Calculated properties

compound & symmetry & case & method & remark & result & lab value \\
\hline
CdLa$_2$MnO$_6$ & #146 & R3 order with 71% unlike pairs & HSE & - & average volume per atom 14 Å3/atom & - \\
D022 NbPd$_3$ & #139 & at 8 GPa & GGA-PBEsol & - & average volume per atom 15 Å3/atom & NbPd3 (I4/mmm) at ambient pressure: volume = 14.90 Å³/atom (diffraction) \\
C$_{18}$H$_{10}$Se$_2$ & #14 & - & rVV10 & - & average volume per atom 11 Å3/atom & - \\
NbZn2 & I4/mmm & - & MS-PBEl & - & DOS within ~0.2 eV of E$_F$ 0.295 states/eV per atom; avg. Fermi velocity v$_F$ 6.935 10⁵ m/s & - \\
Nb$_6$Cu$_7$ & #166 & - & HSE & - & elastic constant C$_{33}$ 281.1 GPa; elastic constant C$_{44}$ 64.84 GPa; polycrystalline Poisson's ratio ν (Hill average) 0.325; aggregate compressional wave velocity V$_P$ 5.388 km/s; transverse elastic wave velocity in the polycrystal 2.746 km/s; Θ$_D$ (elastic) 374.9 K & - \\
C$_{10}$H$_{24}$Cu$_2$N$_4$O$_8$ & #2 & at 8 GPa & CHGNet 0.3.0+D3(BJ) (machine-learned potential) & not the ground state; without LO-TO splitting & top zone-centre optical mode 3093 1/cm & - \\
NbMoS4 & - & sheet & LDA & - & DOS within ~0.2 eV of E$_F$ 0.508 states/eV per atom & - \\
SnPtS$_2$Te$_2$ & #44 & +2% uniaxial strain along [010] & GGA-PBEsol & - & calculated electronic band gap 0.0 eV & - \\
Ir$_2$CoZn & #12 & spins parallel & r²SCAN & doubtful & average volume per atom 13 Å3/atom & - \\
Sc$_2$W$_2$BC$_2$ & #1 & +1.6% biaxial strain in the (001) plane & LDA & - & calculated electronic band gap 0.0 eV & - \\
MoPt3Si2 & P4/mmm & - & r²SCAN & - & enthalpy of formation -0.2 eV atom⁻¹ & - \\
NbAl$_8$ & #139 & - & MS0 & - & DOS within ~0.2 eV of E$_F$ 0.553 states/eV per atom & - \\
ordered RhIn$_{0.25}$Al$_{0.75}$ & #123 & -1% biaxial strain in the (001) plane & AM05 & - & calculated electronic band gap 0.0 eV & - \\
SrLiZnAs$_2$ & #119 & - & PET-MAD-S 1.6 (machine-learned potential) & - & enthalpy of formation -0.9 eV atom⁻¹ & - \\
TiWAl$_6$ & #12 & +0.5% uniaxial strain along [100] & MACE-MPA-0 (machine-learned potential) & - & average volume per atom 15 Å3/atom & - \\
4H-SiC & P63mc & started as P63mc (form 2) & GGA-PBEsol & - & average volume per atom 10 Å3/atom & SiC (R3m): volume = 10.35 Å³/atom (diffraction) \\
MgHg$_4$SeTe$_4$ & #44 & - & HISS+SOC & - & average volume per atom 33 Å3/atom & - \\
MgTlAlTe4 & I-4 & - & PBE0 & - & average volume per atom 34 Å3/atom & - \\
Mg$_2$CdZnO$_4$ & #156 & +2.4% biaxial strain in the (0001) plane & r²SCAN & - & harmonic mean of the directional hole effective masses 1.107 m_e; E(ε) − E(0) 6.921 meV/atom; avg. in-plane stress (+ = tension) 3.364 GPa & - \\
Ru$_6$CoAu & #200 & on the lattice of Ru6CoCu & GGA-PBEsol & - & DOS within ~0.2 eV of E$_F$ 1.221 states/eV per atom; spin polarisation in the vicinity of the Fermi level 11.69 %; highest spin moment of any atom 1.058 μB & - \\
Hf$_4$Pt$_2$In$_5$ & #10 & - & PET-OMAD-S (machine-learned potential) & - & lowest Γ-point phonon frequency excluding acoustic modes (imaginary reported as negative) 43.16 1/cm & - \\
Ni$_5$Al$_3$ & #156 & spins ferromagnetic & GGA-PBEsol & - & enthalpy of formation -0.1 eV atom⁻¹ & - \\
ordered Mo$_{1.5}$W$_{1.5}$Si & #155 & +1% biaxial strain in the (0001) plane & HSEsol+SOC & - & average volume per atom 14 Å3/atom & - \\
TiTa$_2$Mo$_5$ & #139 & - & revTPSS & - & DOS within ~0.2 eV of E$_F$ 0.784 states/eV per atom & - \\